First-principles data

Task: estimate the PBE0@PBE result for B1 sodium chloride.
Answer: computed VBM–CBM gap 7.26 eV
Measurements on it find a band gap of 8.97 eV.

Task: estimate the GW (G₀W₀@PBEsol) result for In2AlN3 in P-3m1.
Answer: computed VBM–CBM gap 1.97 eV

Task: estimate the GW (G₀W₀@PBE) result for zinc blende beryllium selenide (external pressure of 5 GPa).
Answer: computed VBM–CBM gap 3.68 eV
Experimentally, BeSe (adamantine, F-43m) at ambient pressure has a band gap of 4.3 eV (300 K).

Q: What does WC give for TiFe in #221 (in the TiRu lattice)?
A: The computed VBM–CBM gap is 0.00 eV.
Experiment gives unstrained TiFe (CsCl type, Pm-3m) a band gap of 0 eV (a metal, no gap).

Q: What does mBJ give for GaBP$_2$ in #115?
A: The computed VBM–CBM gap is 1.20 eV.

Task: estimate the PBE+D3(BJ) result for rhombohedral perovskite lanthanum aluminate (under biaxial strain of +0.5% in the (0001) plane).
Answer: computed VBM–CBM gap 3.96 eV
Experiment gives unstrained LaAlO3 (R-3c) a band gap of 5.6 eV (single crystal, optical measurement).

Task: estimate the LDA result for A15 Mo$_3$Al in #223 (external pressure of 6 GPa).
Answer: computed VBM–CBM gap 0.00 eV
As measured, Mo3Al (A15, Pm-3n) at ambient pressure has a band gap of 0 eV (a metal, no gap).

Q: What does HSE06@PBE give for indium oxyfluoride (InOF) in #166?
A: The computed VBM–CBM gap is 3.07 eV.

Q: What does PBE give for sphalerite zinc telluride?
A: The computed VBM–CBM gap is 1.34 eV.
Measurements on it find a band gap of 2.26 eV (bulk).

Q: What does HSE06 give for perovskite KMgF3 in Pm-3m (+1.6% biaxial strain in the (001) plane)?
A: The computed VBM–CBM gap is 9.34 eV.

Q: What does GW (G₀W₀@PBE) give for half-Heusler TiNiSi?
A: The computed VBM–CBM gap is 1.16 eV.

Task: estimate the PBEsol result for LiLuO$_2$ in #141.
Answer: computed VBM–CBM gap 3.93 eV